First-principles data

We ran HSE on RuMo2Se4 [P-1] and found that its calculated least direct gap is 0.91 eV and its calculated band gap with spin-orbit coupling is 0.85 eV. Measurements on RuMo2Se4 (Chevrel phase, R-3) find a band gap of 1.3 eV.

When La2ScAu3Ga4 [P-4m2] is calculated with r²SCAN, the interband ε2 (0.5 eV) is 62, the interband ε2 (0.75 eV) is 36, the interband ε2 (1 eV) is 30, the interband ε2 (1.25 eV) is 31, the interband ε2 (1.5 eV) is 27 and the interband ε2 (2 eV) is 19.

When AgZnIn4 [P4/mmm] is calculated with r²SCAN, the unscreened plasma energy of free electrons is 7.46 eV, the least unscreened plasma energy over polarisations is 7.13 eV, the lowest plasmon is 10.81 eV, the plasmonic quality −ε1/ε2 at 633 nm is 1.8, the sunlight absorbed by an opaque piece is 18 % and the daylight through a 10 nm film is 17 %.

We ran r²SCAN on La4Ag3Zn [Pmm2] and found that its formation energy is -0.26 eV/atom.

When TlNbOBr4 [C2] is calculated with r²SCAN+rVV10, the bulk over shear modulus is 1.49, the longitudinal sound speed is 2.70 km/s, the transverse sound speed is 1.61 km/s, the mean sound speed is 1.78 km/s, the Debye temperature is 177 K and the minimum lattice thermal conductivity is 0.37 W/(m K).

We ran r²SCAN on CuAgAl [I4mm] and found that its states at the Fermi level is 0.20 per eV per atom.

We ran r²SCAN on Fe2Sb3Se [Pm] and found that its volume is 20.1 Å³/atom.

When RbNaSrBr4 [P21/m] is calculated with r²SCAN+rVV10, the hole mass (along b) is 0.69 m_e, the hole mass (at 12° from c) is 12 m_e and the hole mass (at 12° from the normal to the bc plane) is 21 m_e.

We ran r²SCAN on Sc2Zn2Ge3 [C2/m] and found that its electrons per atom (filled shells, Sc 3d) is 1.9, its band centre from the Fermi level (filled shells, Sc 3d) is -1.96 eV, its electrons per atom (filled shells, Zn 3d) is 9.9, its band centre from the Fermi level (filled shells, Zn 3d) is -7.47 eV, its electrons per atom (filled shells, Ge 4s) is 1.5 and its band centre from the Fermi level (filled shells, Ge 4s) is -8.55 eV.

When FrICl2 [R-3m] is calculated with r²SCAN+rVV10, the nearest neighbours (I–Cl) is 2.56 Å and the nearest neighbours (Fr–Cl) is 3.61 Å.

When C3H4LiN7O [P-1] is calculated with r²SCAN+rVV10, the volume is 9.6 Å³/atom. When C3H4LiN7O (P-1) is measured, the volume is 9.96 Å³/atom (150 K, diffraction).

We ran r²SCAN on ScNi4Sn6 [I-42m] and found that its field gradient Vzz (Sc) is 0.26 ×10²¹ V/m², its field gradient's asymmetry (Sc) is 0.00, its quadrupole coupling size (Sc) is 1.39 MHz, its highest NQR line (Sc) is 0.297 MHz, its field gradient Vzz (Ni) is -2.36 ×10²¹ V/m² and its field gradient's asymmetry (Ni) is 0.18.

We ran r²SCAN+rVV10 on antifluorite Rb2Se [Fm-3m] and found that its distance to the next valence band is 0.00 eV.

When the 99Ru Mössbauer parameters of Ba3Ru2TaO9 [P63/mmc] is calculated with r²SCAN, the isomer shift against Ru metal (Ru) is -0.41 mm/s, the quadrupole coupling (Ru) is 1.16 mm/s, the field gradient Vzz (Ru) is 14.9 ×10²¹ V/m² and the field gradient's asymmetry (Ru) is 0.00.

When Ba3Dy2O5Cl2 [I4/mmm] is calculated with r²SCAN, the elastic constant (C11) is 138 GPa, the elastic constant (C12) is 75.4 GPa, the elastic constant (C13) is 37.7 GPa, the elastic constant (C33) is 101 GPa, the elastic constant (C44) is 25.0 GPa and the elastic constant (C66) is 58.6 GPa.

We ran r²SCAN on ZrTaSi2As2 [P4mm] and found that its electrons per atom (filled shells, Zr 4d) is 3.2, its band centre from the Fermi level (filled shells, Zr 4d) is -2.53 eV, its electrons per atom (filled shells, Ta 5d) is 4.1, its band centre from the Fermi level (filled shells, Ta 5d) is -3.04 eV, its electrons per atom (filled shells, Si 3p) is 2.8 and its electrons per atom (filled shells, As 4s) is 1.6.